Task: estimate the r²SCAN+U result for TlCoO$_2$ (I$\bar{4}$2d, tetragonal).
Answer: maximum local moment m$_{max}$ 2.73 μ_B, μ_0M_s 0.00 T and min(E$_{non}$-FM) − E$_{FM}$ -285 meV per magnetic atom

Task: estimate the r²SCAN+rVV10 result for Cs2PoCl6 (P-3m1).
Answer: volume 31.7 Å^3/atom

Q: What does r²SCAN give for ThCuAl (P6$_3$mc, hexagonal)?
A: The net magnetization is 0.00 Bohr magnetons per atom.

Task: estimate the HSE result for Tl$_2$PtBr$_4$ (P4/mmm, tetragonal).
Answer: calculated VBM–CBM gap 2.09 eV

Q: What does r²SCAN give for Tb$_4$MnNi$_3$Si$_4$ (Pm, monoclinic)?
A: The volume is 17.5 Å^3/atom.

Task: estimate the PBE0 result for CaYbO$_2$ (R$\bar{3}$m, rhombohedral).
Answer: enthalpy of formation -2.94 eV/atom

Q: What does r²SCAN give for BaCaBe$_4$P$_4$ (Cmmm, orthorhombic)?
A: The crystal density is 3.30 g/cm^3, the decomposition energy ΔE$_d$ (compound minus competing phases) is 52 meV/atom and the energy of cohesion is 4.09 eV/atom.

Task: estimate the r²SCAN result for KI$_2$ (Cmme, orthorhombic).
Answer: volume 44.7 Å^3/atom

Q: What does r²SCAN give for Ag2BeSiO4 (I-4)?
A: The enthalpy of formation is -1.94 eV/atom.

Q: What does r²SCAN give for Mn$_2$NiCu$_2$ (C2/m, monoclinic)?
A: The enthalpy of formation is -0.11 eV/atom.

Q: What does r²SCAN+rVV10 give for In2Te3 (P21/c)?
A: The volume is 37.6 Å^3/atom.
Experiment gives In2Te3 (F-43m) a volume of 35.18 Å³/atom (diffraction).

Q: What does r²SCAN give for Pu$_3$PbB (Pm$\bar{3}$m, cubic)?
A: The enthalpy of formation is -0.29 eV/atom.